Simulation summary

## MoTa5 (10-10) surface (space group #164), 4.0 Å film
hybrid DFT (HSE06) results
WF: 4.0 eV

## perovskite lanthanum indate, In-site Re, 1 in 8
hybrid DFT (HSE06) results
computed largest eigenvalue gap in the neighborhood of the Fermi level: 2.267 eV
computed E_LUMO − E_HOMO: 1.137 eV
M_tot per cell: 2 μ_B

## Ru2ZrBa3O9 (space group #194), Ru-site Sb, 1 in 4
DFT (PBEsol) results
average DOS within approximately ±0.4 eV of the Fermi level: 0.411 states/eV per atom

## Y2AuP2O (space group C2/m), (110) surface, 7.7 Å film
DFT (r2SCAN) results
ionization potential (IP): 3.5 eV

## ZnSiO3 (space group Ibam), Co substituting for Zn, 1 in 8
r²SCAN+rVV10 results
M_tot per cell: 3 μ_B
largest local magnetic moment (spin contribution): 2.547 μ_B

## Fe5B2Si (space group #140), Si-site Pt, 1 in 4
DFT (r2SCAN) results
average DOS within approximately ±0.4 eV of the Fermi level: 0.514 states/eV per atom
spin polarisation in the vicinity of the Fermi level: -34.68 %
M_tot per cell: 47.03 μ_B
largest local magnetic moment (spin contribution): 2.614 μ_B

## LaSeF (space group P63/mmc), (11-20) surface, 8.4 Å film
hybrid DFT (HSE06) results
E_vac − E_CBM: 2.5 eV

## NiV (110) surface (space group #129), 10.4 Å film
DFT (r2SCAN) results
WF: 4.8 eV

## Tl2PdBr6 (space group #225)
DFT (r2SCAN) results
ΔH_f: -0.8 eV atom⁻¹

## Ti2Zr2SiGe3Te4 (space group #42)
DFT (PBEsol) results
ρ_calc: 7.214 g/cm^3
nearest-neighbor distance averaged over all atoms: 2.759 Å
lattice parameter a: 7.478 Å
unit-cell edge length b: 7.481 Å
lattice parameter c: 17.03 Å
Ge–neighbour distance averaged over the 8 closest atoms: 2.715 Å

## PdNi5 (space group P-62m), (10-10) surface, 3.8 Å film
SevenNet-0 (machine-learned potential) results
surface energy σ: 2.3 J/m^2

## BiSb3Te3 (space group #12), Te-site S (next to 3 Sb), 1 in 18
r²SCAN+D3(BJ) results
substitution energy: 0.0 eV

## Rh5AgSe8 (space group #119), neutral missing Rh atom (6-fold site), 28-atom cell
DFT (r2SCAN) results
average outward relaxation of the first-neighbor shell around the defect: 0.013 Å
maximum displacement of a host atom from its unrelaxed position: 0.178 Å

## HgCdSeTe (space group #115), Te-site I (next to 4 Hg), 1 in 8
hybrid DFT (HSE06) results
substitution energy: 0.4 eV

## Zn3AlMn4 (space group #229)
DFT (LDA) results
remark: doubtful: it includes the strain energy of another functional's geometry
ΔH_mix relative to MnAl (Pm-3m) and MnZn (Pm-3m): 8.273 meV/atom

## SnPdTi6 (space group #200), neutral missing Ti atom, 32-atom cell
DFT (r2SCAN) results
average DOS within approximately ±0.4 eV of the Fermi level: 1.200 states/eV per atom

## ordered PbS0.5Se0.5 (space group #47)
hybrid DFT (HSE06) results
computed largest eigenvalue gap in the neighborhood of the Fermi level: 0.766 eV
computed E_LUMO − E_HOMO: 0.766 eV
observed: PbS0.5Se0.5 (alloy, Fm-3m): band gap = 0.33 eV (300 K)

## silver(I) chloride (11-20) surface (space group #160), 10.4 Å film
DFT (r2SCAN) results
ionization potential (IP): 6.7 eV
observed: AgCl (Fm-3m): ionisation energy = 7.55 eV (UPS)

## HRhS2 (space group #31)
TPSS results
computed direct gap E_g,dir: 0.643 eV

## CaSr4Ba (110) surface (space group #123), 13.3 Å film
hybrid DFT (HSE06) results
computed E_g: 0.0 eV

## ZnNa2O2 (space group #14), neutral O self-interstitial, 40-atom cell, from the pure elements
hybrid DFT (HSE06) results
remark: doubtful: it includes the strain energy of another functional's geometry
E_form: 0.5 eV

## 3R β-CuCNS, S-site Sn, 1 in 8
DFT (r2SCAN) results
computed largest eigenvalue gap in the neighborhood of the Fermi level: 1.001 eV
computed E_LUMO − E_HOMO: 0.000 eV
observed: undoped CuCNS (beta, hexagonal (rhombohedral), R3m): band gap = 3.6 eV (powder, UV-visible absorption)

## geikielite (magnesium metatitanate) (space group #148), Ti-site Zr, 1 in 8
hybrid DFT (HSE06) results
computed largest eigenvalue gap in the neighborhood of the Fermi level: 5.378 eV
computed E_LUMO − E_HOMO: 5.378 eV
observed: undoped MgTiO3 (R-3): band gap = 3.7 eV (298 K)

## Li3Ba2NbN4 (space group C2/c), (001) surface, 9.6 Å film
r²SCAN+SOC results
remark: doubtful: it includes the strain energy of another functional's geometry
surface energy σ: 0.9 J/m^2

## SnInSb (space group #186)
SOGGA results
average DOS within approximately ±0.2 eV of the Fermi level: 0.425 states/eV per atom

## SnZnCa (space group #186), Sn-site In, 1 in 8
hybrid DFT (HSE06) results
average DOS within approximately ±0.4 eV of the Fermi level: 0.131 states/eV per atom

## La2RbCsO4 (11-20) surface (space group #187), 3.7 Å film
DFT (LDA) results
E_vac − E_CBM: 1.3 eV

## CuTeSe (space group P213), (001) surface, 9.4 Å film
DFT (LDA) results
WF: 5.1 eV

## BiInSe3 (space group Pnma), (100) surface, 9.8 Å film
DFT (PBEsol) results
ionization potential (IP): 6.0 eV

## FeB4 (space group Pnnm)
DFT (r2SCAN) results
ΔH_f: -0.1 eV atom⁻¹

## Co3Fe4 (0001) surface (space group #166), 5.7 Å film
r²SCAN+rVV10 results
remark: doubtful
spin polarisation in the vicinity of the Fermi level: -1.45 %

## ordered BaS0.2Se0.8 (100) surface (space group #71), 4.6 Å film
DFT (PBEsol) results
surface energy σ: 0.5 J/m^2